First-principles data

ZnAl2Te4 (space group Pmn21) was studied in DFT-PBEsol, where its formation energy equals -0.4 eV/atom.
Within DFT-PBE, B2 YIn (space group #221) is found to have a magnetic moment of 0.0 μB/atom.
The (013) facet of orthorhombic Y$_{2}$Ru$_{2}$Al (space group #71) was studied in DFT (r2SCAN), where its surface energy equals 1.4 J/m2.
monoclinic ordered HfNI$_{0.5}$Br$_{0.5}$ (space group #11) was studied in DD-r2SCANH with spin-orbit coupling, where its excess of the least direct gap over the band gap by DD-r2SCANH equals 0.92 eV.
HfRh3B (space group Pm-3m) was studied in r2SCAN+rVV10, where its magnetic moment equals 0.0 μB/atom.
Within DFT (r2SCAN), Ca2Ru3IrSi4 (space group P42/mcm) is found to have a density of 6.80 g/cm³, an energy above competing phases of 1 meV/atom, a cohesive energy of 5.74 eV/atom and a states at Fermi level of 0.48 per eV per atom.
tetragonal ordered Mg$_{0.5}$Zn$_{0.5}$O (space group #141) was studied in DFT (r2SCAN), where its density equals 5.32 g/cm³, its energy above competing phases equals 46 meV/atom and its cohesive energy equals 4.47 eV/atom.
Within DFT-PBEsol, a native Li interstitial in tetragonal Rb$_{2}$Li$_{3}$InS$_{4}$ (space group #93) is found to have a binding energy of one added Li atom of -1.17 eV, a voltage for one added Li atom of -1.17 V, a volume that one added Li atom takes up of 32.8 Å³, a change of the cell's net moment with one Li atom added of 0.00 μB and a voltage at which the first Li enters of -1.17 V.
Ba2ZnP2 (space group Ibam) was studied in hybrid DFT (HSE06), where its computed band gap equals 1.2 eV.
Sc2O2S (space group P-3m1) was studied in DFT (r2SCAN), where its formation energy equals -3.3 eV/atom. In the lab, Sc2O2S (hexagonal, P63/mmc) shows a formation enthalpy of -1828 kJ/mol (298 K).
Within r2SCAN+rVV10, tetragonal CuBe$_{2}$AlTe$_{4}$ (space group #121) is found to have a formation energy of -0.4 eV/atom.
Within HSE (33% exact exchange) defect energies in mass action, SnSe, doped with 10^18.68 cm⁻³ Na, grown at 340 °C with anion share 1 (remark: in holes, at the solubility limit) is found to have a log10 of the doping limit per cm³ of 18.98.
The (110) facet of fluorite-type LuH$_{2}$ (space group #225) was studied in DFT-PBE, where its work function equals 2.0 eV.
trigonal LiSr$_{2}$NI$_{2}$ (space group #164) was studied in r2SCAN+rVV10, where its volume equals 26 Å³/atom.
aluminum-doped 4H-SiC with a doping concentration of 10^17.8 cm⁻³, annealed at 1200 °C after growth at 1450 °C, an anion share of 1 and a hydrogen pressure of 10^−1 bar was studied in HSE06 defect energies in mass action (remark: hydrogen from H2 or its compound with the anion, whichever gives it the lower chemical potential; in holes, at the solubility limit), where its log10 of the doping limit per cm³ equals 17.98.
Within DFT (r2SCAN), the (001) facet of orthorhombic Sr$_{2}$Pt$_{2}$Cd (space group #71) is found to have a work function of 2.3 eV.
Within DFT (r2SCAN), tetragonal CaScPt (space group #139) is found to have a magnetic moment of 0.0 μB/atom.
Within VASP (PBEsol with hybrid band edges), ZnO, doped with 10^16.5 cm⁻³ Li, grown at 950 °C with anion share 0.85 and 10^0 bar of hydrogen, annealed at 950 °C (remark: hydrogen from H2 or its compound with the anion, whichever gives it the lower chemical potential) is found to have a Fermi level at 300 K of 0.473 eV, an acceptor level of 0.400 eV, a log10 of the compensating charge per cm³ of 16.16, a log10 of the solubility per cm³ of 20.68 and a supersaturation of -0.830 eV.
Within optB86b-vdW, ZrTeSe4 (space group Cmc21) is found to have an exfoliation energy of 19.1 meV/Å².
Within r2SCAN+rVV10, rock-salt LaTe (space group #225) is found to have a density of 6.56 g/cm³, an energy above competing phases of -109 meV/atom, a cohesive energy of 5.21 eV/atom and a states at Fermi level of 0.69 per eV per atom. Experiment gives it a density of 6.68 g/cm³ (cubic, theoretical density).
Within HSE (33% exact exchange) defect energies with PBEsol corrections in mass action, GaAs doped to 10^17.4 cm⁻³ with beryllium and grown at 600 °C with the anion chemical potential a fraction 0.5 of the way from the anion-poor to the anion-rich limit (remark: an upper limit) is found to have a log10 of the compensating charge per cm³ of 12.
The (110) facet of cubic CsBaAs (space group #216) was studied in r2SCAN+rVV10, where its surface energy equals 0.3 J/m2.
tetragonal Li$_{4}$CuCl$_{5}$ (space group #87) was studied in r2SCAN+rVV10, where its density equals 2.73 g/cm³, its energy above competing phases equals 41 meV/atom and its cohesive energy equals 3.50 eV/atom.
An interstitial H atom in tetragonal Dy$_{3}$Y$_{2}$Pd$_{2}$Pb (space group #121) was studied in DFT (r2SCAN) (remark: 4f moments left out), where its binding energy of one added H atom equals 1.24 eV, its volume that one added H atom takes up equals -0.3 Å³ and its change of the cell's net moment with one H atom added equals 0.00 μB.
The (110) surface of ZrW2 (space group Fd-3m) was studied in DFT-PBE, where its surface energy equals 3.0 J/m2.
Within DFT (r2SCAN), C15 HfW2 (space group Fd-3m) is found to have a volume of 18 Å³/atom. When it is measured, the volume is 18.23 Å³/atom (diffraction).
Within r2SCAN+rVV10, Pb2Ti7SnO20 (space group P2/c) is found to have a volume of 11 Å³/atom.
Within r2SCAN+rVV10, tetragonal Zr$_{3}$Bi$_{2}$H$_{4}$ (space group #139) is found to have a density of 8.91 g/cm³, an energy above competing phases of 44 meV/atom, a cohesive energy of 4.12 eV/atom and a states at Fermi level of 0.20 per eV per atom.
The (11$\bar{2}$0) facet of trigonal LaAl$_{2}$Ge$_{2}$ (space group #164) was studied in DFT-PBE, where its surface energy equals 0.9 J/m2.
Within r2SCAN+D4, CdCl2 (space group Pnnm) is found to have a density of 4.13 g/cm³ and an energy above competing phases of 16 meV/atom. Measurements on CdCl2 (hexagonal, R-3m) find a density of 4.05 g/cm³.
Within DFT-PBEsol, a 7 µm, 2×10¹⁵ cm⁻³ doped 2H-SiC drift layer is found to have an energy above the binaries of 0.6 meV per atom.
The (11$\bar{2}$1) facet of hexagonal HfRuP (space group #189) was studied in RPBE, where its barrier to splitting adsorbed N2 in RPBE equals 0.90 eV, its barrier to splitting gaseous N2 in RPBE equals 0.54 eV, its energy of N2's fragments side by side in RPBE equals -1.07 eV, its transition-state energy for splitting N2 in RPBE equals 0.54 eV and its adsorption energy of whole N2 in RPBE equals -0.37 eV.